Calculated properties

- ordered Ta0.2Nb0.8 [I4/m]: r2SCAN+SOC average DOS within approximately ±0.4 eV of the Fermi level 1.352 states/eV per atom
- Cd2MnSbO6 [C2/m]: r2SCAN+rVV10 (remark: not the ground state) largest single-site spin moment (m_max) 3.452 μ_B
- Ba2LaTaO6 [C2/m], Sc incorporated on the Ta sublattice (Sc_Ta), 1 out of 4: B1WC theoretical largest spacing between adjacent energy levels near the Fermi level 4.031 eV, M_tot per cell 2 μ_B, largest single-site spin moment (m_max) 0.274 μ_B
- TaMn2Si [Fm-3m], Zn incorporated on the Si sublattice (Zn_Si), 1 out of 8: GGA-PBEsol substitution energy 1.90 eV
- Hf3Si2 [P4/mbm], (100) surface, 17.4 Å film: GGA-PBEsol surface energy per unit area 2.58 J/m²
- Rh6B2Sn3Bi2 [P-62m]: TM average DOS within approximately ±0.4 eV of the Fermi level 0.433 states/eV per atom
- (100)-oriented Sc5GeTe4 surface [I4/m], 18.2-Å-thick slab: HSE (remark: doubtful: it includes the strain energy of another functional's geometry) surface energy per unit area 0.78 J/m²
- Sc2Rh5AlB2 [P4/mbm], neutral Rh antisite on the Al site (Rh_Al), 40-site supercell: HSE theoretical HOMO-LUMO gap 0.000 eV
- BNbO4 [F-43m]: HSE V/N 18.1 Å³/atom [experimental value: BNbO4 (I41/amd): volume = 8.81 Å³/atom (diffraction)]
- (110)-oriented Ag2HgGeSe2Te2 surface [Fmm2], 12.3-Å-thick slab: HSE (remark: doubtful: the cells may differ in a second way, such as a distortion that only some of them made, so their differences needn't come from the stated change) theoretical energy band gap 1.29 eV
- NbWSe3Te [P3m1], Sb incorporated on the Te sublattice (Sb_Te) (site 2 of 2), 1 out of 6: HSE average DOS within approximately ±0.4 eV of the Fermi level 0.469 states/eV per atom
- orthorhombic PdSi, Sn incorporated on the Si sublattice (Sn_Si), 1 out of 16: PBEsol+DMFT largest long-lived d-shell local moment in the paramagnetic state 0.025 μ_B, maximum short-time (τ = 0) d-shell moment 0.779 μ_B
- MgCd2O3 [Cc], (010) surface, 10.4 Å film: HISS theoretical smallest direct gap 3.185 eV
- W2MoSe3STe2 [Cm]: r2SCAN+D3(BJ) hole effective mass m_h* harmonically averaged over directions 0.896 m_e, energy of mixing ΔE_mix (reference states: W2MoS4Te2 and W2MoSe4Te2, both in space group Cm) 0.409 meV atom⁻¹
- (100)-oriented ordered Ga0.8Al0.2Sb surface [I-4], 9.7-Å-thick slab: HISS theoretical energy band gap 1.11 eV [experimental value: Ga0.8Al0.2Sb (alloy, F-43m): band gap = 0.94 eV (300 K, cast ingot, p-type 8.6e17 to 2.8e18 cm-3, optical)]
- (11-20)-oriented ScPt4Al3 surface [R-3m], 10.7-Å-thick slab: r2SCAN+rVV10+SOC vacuum work function 4.78 eV
- SmRh2Ge2 [I4/mmm]: HSE net spin moment 1.20 μ_B/atom
- (100)-oriented Ta4N5 surface [I4/m], 13.6-Å-thick slab: HSE (remark: doubtful: it includes the strain energy of another functional's geometry) surface energy per unit area 2.28 J/m²
- CoVO4 [C2/m], (100) surface, 11.0 Å film: LDA (remark: doubtful: it includes the strain energy of another functional's geometry) surface energy per unit area 1.34 J/m²
- Pd2Te3 [R-3m]: HSE average DOS within approximately ±0.2 eV of the Fermi level 0.313 states/eV per atom
- Sr2PdPt3Sb4 [P-4m2], neutral Pd antisite on the Sb site (Pd_Sb) (site 3 of 3), supercell size: 30 atoms, reference: pure elements: LDA (remark: doubtful: it includes the strain energy of another functional's geometry) E_form 2.14 eV
- Na2PbMnCl6 [R3], neutral Na vacancy (site 1 of 2), 30-atom cell, from the pure elements: GGA-PBEsol E_form 3.17 eV
- ZrAuGa [Pnma], Zn substituting for Ga, 1 in 8: GGA-PBEsol (remark: doubtful: the cells may differ in a second way, such as a distortion that only some of them made, so their differences needn't come from the stated change) substitution energy 1.14 eV
- HgSe [Pnma], 2D form, 1-layer slab: rVV10 cleavage energy 0.49 J/m²